DFT results

When a neutral Si antisite on the Hf site (Si$_{Hf}$) in orthorhombic CoHfSi (Pnma, no. 62) (vs. pure elements, 24 atoms/cell) is calculated with HSE06 (remark: doubtful: it includes the strain energy of another functional's geometry), the ΔE$_f$ is 3.30 eV.

When Al replacing B (Al$_{B}$) in rhombohedral IrCa$_2$B (R3m, no. 160) (1 out of 13) is calculated with BEEF-vdW (remark: doubtful: it includes the strain energy of another functional's geometry), the energy of substitution is -0.55 eV.

When the (010) surface of SrLa7 (Immm) (11.4 Å film) is calculated with HSE06, the calculated E$_g$ is 0.00 eV.

When the (110) face of monoclinic Cs$_3$BP$_2$ (C2/c, no. 15) (t$_{film}$ = 19.8 Å) is calculated with r2SCAN, the average nearest-neighbor distance is 2.606 Å, the film thickness t from the outermost nuclear positions is 18.27 Å and the smallest interatomic separation is 1.765 Å.

When BaNb7O9 (P4/mmm) is calculated with MS2, the DOS within ~0.4 eV of E$_F$ is 0.253 states/eV per atom.

When the (001) face of cubic Co$_5$Se$_8$ (F$\bar{4}$3m, no. 216) (t$_{film}$ = 9.7 Å) is calculated with PBEsol, the surface energy is 0.47 J/m2.

When Bi replacing Si (Bi$_{Si}$) in cubic Ba$_3$SiO$_5$ (P$\bar{4}$3m, no. 215) (1 out of 4) is calculated with r²SCAN+D4, the energy of substitution is 8.22 eV.

We ran LAK on the (100) face of tetragonal Li$_2$CN$_2$ (I4/mmm, no. 139) (t$_{film}$ = 5.5 Å) and found that its electron affinity χ is 1.46 eV.

We ran PBEsol on the (100) face of monoclinic Rh$_9$Sc$_2$La (C2/m, no. 12) (t$_{film}$ = 12.6 Å) and found that its average nearest-neighbor distance is 2.611 Å, its film thickness t from the outermost nuclear positions is 10.86 Å and its smallest interatomic separation is 2.463 Å.

When the (110) face of tetragonal Al$_5$Ni$_2$Co$_2$Ir (P4mm, no. 99) (t$_{film}$ = 4.1 Å) is calculated with r2SCAN, the surface energy is 2.05 J/m2.

We ran PBEsol on the (110) face of tetragonal Zr$_2$AsN (P4/mmm, no. 123) (t$_{film}$ = 10.1 Å) and found that its WF is 3.87 eV.

In the lab, IrSi (Pnma) shows a work function of 5.08 eV (photoemission in UHV). We ran HSE06 on the (100) face of monoclinic IrSi (P2$_1$/c, no. 14) (t$_{film}$ = 8.4 Å) and found that its WF is 5.07 eV.